First-principles data

According to r2SCAN, against HSE06's band edges, a copper interstitial defect (Cu_i) in orthorhombic barium indate has a donor ionization energy of 0.02 eV, a distance of the deepest charge transition level from the closer band edge of 0.59 eV and an acceptor transition level relative to the valence band maximum of 2.16 eV.
At the r2SCAN level, the (010) surface plane of CsBa3Mg7Al9N16 (space group P1) shows a surface energy per unit area of 1.24 J m-2.
According to r2SCAN, Nb7Ir22Zn7 (space group C2/m) has a mean atomic volume of 14.7 Å³/atom.
According to band alignment in G0W0 (on r2SCAN's bands), the (001) surface plane of Li2MgB4C4 (space group C2/m) (remark: a learned potential puts a cut that couldn't be used 0.17 J/m² lower) has a G₀W₀ ionisation potential (IP) of 4.70 eV and an electron affinity χ of the lowest-energy surface from G_0W_0 of 2.76 eV.
At the r2SCAN+rVV10 level, K17Mg9CdOF35 (space group I4mm) shows a mean atomic volume of 14.3 Å³/atom.
At the r2SCAN+U level, FeGaO3 (space group C2/m) shows a theoretical E_g^dir of 2.73 eV. Experimentally, FeGaO3 (rhombohedral, R3c) has a band gap of 2.26 eV (film, nanostructure, UV-vis absorption).
At the r2SCAN level, Pd8As (space group Cmmm) shows a bulk modulus B_0 of 173 GPa.
At the HSEsol level, MgCdZn2Se4 (space group I-42m) shows a theoretical electronic band gap of 2.32 eV.
According to r2SCAN+rVV10, Cs2GaTaSe5 (space group C2) has a mean atomic volume of 31.6 Å³/atom.
According to r2SCAN, Zr4ON3 (space group R-3m) has an E_f of -2.10 eV atom⁻¹.
At the r2SCAN level, Zr32WAl15C16 (space group P63/mmc) shows an E_f of -0.70 eV atom⁻¹.
At the r2SCAN+rVV10 level, LiCu4Mg9BeAl5Te20 (space group I-4) shows an E_f of -0.71 eV atom⁻¹.
At the r2SCAN level, the (110) surface of IrGeAs (space group Pmn21) (slab: large) shows a H2O adsorption energy using the regularized-restored SCAN (r²SCAN) functional of -0.46 eV, a NH3 adsorption energy using the regularized-restored SCAN (r²SCAN) functional of -0.88 eV and a r2SCAN adsorption energy difference (H2O minus NH3) of 0.42 eV.
According to r2SCAN, RbTi10O2N9 (space group R-3m) has a net magnetic moment μ of 0.00 μ_B/atom.
At the r2SCAN level, the (001) surface of CaLaAlSi (space group Amm2) shows a surface energy per unit area of 0.59 J m-2.
According to r2SCAN+rVV10, Hg4Zn3BeSe8 (space group P2221) has a mean atomic volume of 24.6 Å³/atom.
According to r2SCAN+rVV10, Cu4Te5Se (space group Pmmn) has a bulk modulus B_0 of 62 GPa.
According to r2SCAN, the (110) surface of Au2TiAl (space group Fm-3m) has a surface energy per unit area of 1.37 J m-2.
At the HSE06 level, Li3Ga3As4O12 (space group P21212) shows a theoretical E_g^dir of 5.05 eV.
According to the study of a defect (r2SCAN+rVV10, against HSE06's band edges), a phosphorus atom occupying a sulfur lattice site (P_S) in thallium(I) trithiocarbonate (space group C2/c) has a mid-gap defect formation energy in the most favourable chemical-potential limit of 3.64 eV.
According to the RPA on parting layers (on PBEsol's orbitals, with r2SCAN+rVV10's spacing and relaxation), tin tetrafluoride (space group I4/mmm) has an E_exf (RPA) of 21.0 meV/Å².
According to HSE06, BaSrAl2Ge2N6 (space group Pmc21) has a theoretical electronic band gap of 3.33 eV.
According to r2SCAN, KBiO3 (space group R-3) has a net magnetic moment μ of 0.00 μ_B/atom.
At the r2SCAN level, the (011) surface plane of Al3BC (space group Pnma) shows an ionization potential of 3.94 eV.